DFT results

formula	space group	case	functional	remark	result	expt.
Al4Sb3N	#215	-	LDA	doubtful	density of states within about 0.4 eV of the Fermi level 0.322 states/eV per atom	-
ZrCo2	#227	substitutional hafnium on the zirconium site, 12.5% Hf doping	RPBE	-	density of states within about 0.4 eV of the Fermi level 1.246 states/eV per atom	-
Li2CuSn	#216	substitutional nickel on the copper site, 25% Ni doping	r2SCAN	doubtful	density of states within about 0.4 eV of the Fermi level 0.335 states/eV per atom	-
ZnAl2	P-3m1	-	PBEsol	-	density of states within about 0.4 eV of the Fermi level 0.378 states/eV per atom	-
Pt2Cu2TeS3	#139	-	PBEsol	-	density of states within about 0.4 eV of the Fermi level 0.514 states/eV per atom	-
W12TaMo	#2	-	PBEsol	-	density of states within about 0.4 eV of the Fermi level 0.436 states/eV per atom; shear modulus (Hill average) 148.7 GPa; Young's modulus (Hill average) 385.3 GPa; highest zone-centre vibration of the computed cell 253.4 cm⁻¹; energy of mixing from W6Mo and W6Ta in the C2/m structure -10.51 meV/atom; Poisson's ratio (Hill average) 0.295	-
Li2AuP	#194	substitutional magnesium on the gold site, 25% Mg doping	r2SCAN	-	density of states within about 0.4 eV of the Fermi level 0.121 states/eV per atom	-
Co (cobalt)	#225	-	PBEsol	-	density of states within about 0.4 eV of the Fermi level 1.137 states/eV per atom; spin polarisation near the Fermi level -61.10 %; largest spin moment on one atom 1.685 μB	Co (cubic close-packed (fcc), nanocrystalline, Fm-3m): ordered moment = 1.8 μB (film, 21.6 nm, for Co, 300 K, SQUID magnetometry)
HfNbS4	P-3m1	Bi substituting for S (next to 3 Nb), 25% Bi	PBE+D3(BJ)	-	density of states within about 0.4 eV of the Fermi level 0.417 states/eV per atom	-
Hf2Ge	#140	neutral vacancy on the germanium sublattice, 24-atom supercell at -2% (001) epitaxial strain	LDA	-	density of states within about 0.4 eV of the Fermi level 0.580 states/eV per atom	-
Ru3Ir	Pm-3m	-	PBE	-	density of states within about 0.4 eV of the Fermi level 1.029 states/eV per atom; Drude plasma energy (mean over directions) 9.411 eV; resistivity times mean free path, ρλ (mean over directions) 4.229 10⁻¹⁶ Ω m²; energy of mixing from Ir and Ru in the Fm-3m structure -65.08 meV/atom	-
Zr2CSn MAX phase	P63/mmc	-	PBE	-	density of states within about 0.4 eV of the Fermi level 0.390 states/eV per atom	-